YZn3 (Pnma): theory against experiment

Formation energy. Calculations give -0.41 eV/atom with DFT-r2SCAN, -0.381 eV/atom with DFT-PBEsol, -0.389 eV/atom with PET-OMAD-S (machine-learned potential), -0.407 eV/atom with r²SCAN+rVV10 and -0.376 eV/atom with DFT-PBE. In the lab it is -158.2 kJ/mol, or -0.4099 eV/atom (formation enthalpy, powder, 298 K, zinc vapour pressure by dew point) and -160 kJ/mol, or -0.41 eV per atom (formation enthalpy, give or take 0.02, extrapolated from higher temperatures, at 298 K, from the vapour pressure of zinc).

Volume. Calculations give 18.03 Å³/atom with DFT-r2SCAN, 18.51 Å³/atom with DFT-PBE, 17.55 Å³/atom with DFT-PBEsol, 17.78 Å³/atom with r²SCAN+rVV10 and 17.5 Å³/atom with PET-OMAD-S (machine-learned potential). In the lab it is 18.62 Å³/atom (diffraction).